Calculations on KTaO3 in Pm-3m (-3% uniaxial strain along [001]) with GLLB-SC yield a computed smallest direct gap of 4.990 eV. Measurements on unstrained KTaO3 (Pm-3m) find a smallest direct gap of 4.35 eV (single crystal, spectroscopic ellipsometry).
Calculations on zinc-blende AlAs in F-43m (+1.6% uniaxial strain along [001]) with DFT-PBEsol yield a computed smallest direct gap of 1.815 eV. As measured, unstrained AlAs (zincblende, F-43m) has a smallest direct gap of 3.03 eV (300 K, excitonic gap, photoluminescence).
Calculations on cubic AlP (at a pressure of 6 GPa) with optB86b-vdW yield a computed smallest direct gap of 3.687 eV. Experimentally, AlP (zincblende, F-43m) at ambient pressure has a smallest direct gap of 3.62 eV (300 K, excitonic gap, photoluminescence).
With HSE06@PBE, we obtain for PtS in P42/mmc (-4.5% biaxial strain in the (001) plane) a computed smallest direct gap of 1.317 eV. Experiment gives PtS (tetragonal, B17, P42/mmc) a band gap of 0.64 eV (polycrystal, thermal gap, p-type).
With GW (G0W0@PBE), we obtain for rock-salt LiI (-1% strain applied along the [001] axis) a computed smallest direct gap of 6.269 eV. In the lab, unstrained LiI (rock salt, Fm-3m) shows a band gap of 6.1 eV (mostly low-temperature values).
Calculations on c-BAs with GW (G0W0@PBE) yield a computed smallest direct gap of 4.087 eV. When BAs (F-43m) is measured, the smallest direct gap is 4.12 eV (298 K, ellipsometry).
Calculations on InB<sub>3</sub>N<sub>4</sub> in P-43m, no. 215 ((001)-plane biaxial strain: +1.5%) with GW (G0W0@PBE) yield a computed smallest direct gap of 4.273 eV.
With LDA+SOC, we obtain for zinc-blende CdSe (at a pressure of 2 GPa) a computed smallest direct gap of 0.360 eV. In the lab, CdSe (zincblende, F-43m) at ambient pressure shows a band gap of 1.7 eV (300 K).